| Compound | Symmetry | System | measured | Theory | Remark | Result |
|---|---|---|---|---|---|---|
| Fe2GeO4 | Fd-3m | - | - | vdW-DF3-opt2 | - | formation enthalpy -1.40 eV per atom |
| B3 BeTe | - | geometry optimized with r2SCAN | band gap = 2.8 eV (indirect) | DD-RSH-CAM with spin-orbit coupling | - | calculated E$_{g}$ 2.64 eV |
| C15 Zn$_{2}$Hf | Fd$\bar{3}$m, #227 | - | - | optB88-vdW | - | formation enthalpy -0.20 eV per atom |
| Nb | Im-3m | - | volume = 18.56 Å³/atom (diffraction) | r²SCAN+D4 | - | atomic volume 17.9 Å³ per atom |
| orthorhombic Mo$_{2}$C | - | - | - | BLYP | - | atomic volume 13.0 Å³ per atom |
| orthorhombic ZnSm$_{2}$BaO$_{5}$ | Pnma, #62 | - | static permittivity = 18.5 (ceramic, microwave frequency (GHz)) | PBE0 | - | static dielectric constant 23.2 |
| 2H-SnS$_{2}$ | - | geometry optimized at the r²SCAN+rVV10 level | smallest direct gap = 2.88 eV (optical measurement) | evGW0 | - | calculated E$_{g}$ (direct) 3.09 eV |
| Pd2ZrSn | Fm-3m | - | - | HSE06 | - | atomic volume 17.8 Å³ per atom |
| orthorhombic IrS$_{2}$ | Pnma, #62 | - | a = 19.791, b = 3.567, c = 5.624 Å (diffraction, on the paper's own axes) | r²SCAN | - | cell parameter a 19.950 Å; cell parameter along the c axis 5.656 Å |
| HgIn2Te4 | I-42m | - | - | B3LYP | of the electrons alone, at long wavelengths | real part of the refractive index 2.97; birefringence Δn 0.00620 |
| Ru2VSi | Fm-3m | - | - | r²SCAN | - | calculated E$_{g}$ 0.00 eV |
| monoclinic AlBr$_{3}$ | P2$_{1}$/c, #14 | - | volume = 33.86 Å³/atom (diffraction) | HSEsol | it relaxed far from the starting structure | atomic volume 40.1 Å³ per atom |
| orthorhombic VAgRb$_{2}$S$_{4}$ | Fddd, #70 | - | volume = 28.16 Å³/atom (diffraction) | HSE06 | - | atomic volume 29.4 Å³ per atom |
| NaBaP3O9 | P212121 | - | a = 5.785, b = 11.055, c = 12.278 Å (diffraction, on the paper's own axes) | GGA-PBEsol | - | cell parameter a 5.794 Å; b lattice parameter 11.084 Å; cell parameter along the c axis 12.309 Å |
| orthorhombic MnTbO$_{3}$ | - | - | smallest direct gap = 1.7 eV (single crystal, 295 K, ellipsometry) | r²SCAN0 | 4f levels left out | calculated E$_{g}$ (direct) 4.20 eV |
| beta-Ga$_{2}$O$_{3}$ | - | geometry optimized with r2SCAN | smallest direct gap = 4.9 eV (β, ARPES) | LC-ωPBE | - | calculated E$_{g}$ (direct) 9.76 eV |